Compound & Symmetry & Case & Functional & Result & experimental value \\
\hline
GaLiTeS & Pna2$_{1}$, No. 33 & - & r²SCAN & magnetic moment per atom 0.0 μB per atom & - \\
CdMgSe$_{2}$ & Pna2$_{1}$, No. 33 & - & HSE06 & computed direct band gap 2.64 eV & - \\
Nb$_{6}$Sr$_{14}$O$_{29}$ & P1, No. 1 & (011) facet & r²SCAN & surface energy per unit area 0.9 J m-2 & - \\
Sn$_{2}$CdBeAs$_{4}$ & I$\bar{4}$2m, No. 121 & - & r²SCAN+rVV10 & formation enthalpy -0.2 eV/atom & - \\
PaPd9In2 & P4/mmm & - & Eliashberg theory (on r²SCAN's linear response, with PBEsol's spin-orbit correction) & Sommerfeld constant from r2SCAN with any spin-orbit coupling correction included 7.76 mJ/(mol K²); superconducting transition temperature from anisotropic Eliashberg theory in r2SCAN, including any correction for spin-orbit coupling 0.0 K; electron-phonon interaction constant λ 0.12; isotropic Migdal–Eliashberg critical temperature 0.0 K; r2SCAN λ⟨ω²⟩ with spin-orbit correction where applied 27 meV²; logarithmic moment ω$_{log}$ of the Eliashberg spectral function at the r2SCAN level, after any spin-orbit correction 12.9 meV & - \\
aluminum arsenite & Pnma, No. 62 & - & r²SCAN & mean atomic volume 10 Å³ per atom & - \\
PbCa$_{6}$O$_{8}$ & Fm$\bar{3}$m, No. 225 & - & harmonic phonons in HSE06 (as a correction to r²SCAN's) & ⟨ω$_{ph}$⟩ (HSE06) 294 1/cm; harmonic ZPVE at the HSE06 level 54.6 meV/atom; ω$_{min}$ of primitive-cell-doubling phonons (HSE06, negative if imaginary) 80.1 1/cm; phonon ω$_{max}$ (HSE06) 553 1/cm & - \\
L12 Cu$_{3}$Pd & Pm$\bar{3}$m, No. 221 & - & r²SCAN & mean atomic volume 12 Å³ per atom & volume 12.56 Å³/atom (diffraction) \\
Y3Mg2Zn9 & Immm & - & r²SCAN+rVV10 & computed electronic band gap 0.0 eV & - \\
Ga$_{2}$Sr$_{3}$O$_{6}$ & I4/mmm, No. 139 & - & r²SCANh, of the electrons alone, at long wavelengths & double refraction 0.063; refractive index n 1.900 & - \\
WLuN$_{2}$ & Pnma, No. 62 & (102) facet & r²SCAN+rVV10 & work function 2.9 eV & - \\
Sc$_{4}$BiTe$_{3}$ & P6$_{3}$/mmc, No. 194 & - & r²SCAN & hyperbolic bandwidth 0.00 eV; chroma C* 9; CIE L* 59; colour coordinate a* 5; b* -7; lowest principal plasma energy 2.77 eV & - \\
NbBr$_{2}$Cl$_{2}$ & Immm, No. 71 & - & r²SCAN+rVV10 & κ$_{lat}$ along the a axis at 300 K from the phonon Boltzmann equation in r2SCAN 4.69 W m⁻¹ K⁻¹; b-axis κ$_{l}$ at T = 300 K obtained by solving the BTE with the r²SCAN functional 0.72 W m⁻¹ K⁻¹; lattice thermal conductivity κ$_{L}$ in the c direction at 300 K from the phonon BTE with the r2SCAN functional 0.53 W m⁻¹ K⁻¹; phonon MFP at 50% of cumulative κ$_{L}$ at 300 K from the Boltzmann transport equation with r2SCAN 12.7 nm; isotope-pure κ$_{ph}$ at T = 300 K, averaged over directions (BTE, r2SCAN) 2.01 W m⁻¹ K⁻¹; r2SCAN BTE 4ph share of heat-carrying phonon scattering at T = 300 K 26.1 % & - \\
Fe3Co4Al & P4/mmm & - & phonons alone in PBEsol, with the spins held in order, at 300 K & mean free path of conduction electrons at 300 K limited by lattice vibrations alone 32.6 nm; electron-phonon resistivity ρ$_{e}$-ph at T = 300 K 4.33 μΩ-cm & - \\
Ti$_{2}$CdO$_{5}$ & Cmcm, No. 63 & temperature: 300, mass of: Cd, mass: 24.3 & Boltzmann equation in the hybrid HSE06, with Cd's mass set to 24.3 & mean frequency-normalised phonon broadening at 300 K from HSE06 Boltzmann transport with one element's atomic mass artificially changed 8.80 % & - \\
stannite SnHgCu$_{2}$Se$_{4}$ & - & - & r²SCAN & formation enthalpy -0.3 eV/atom & - \\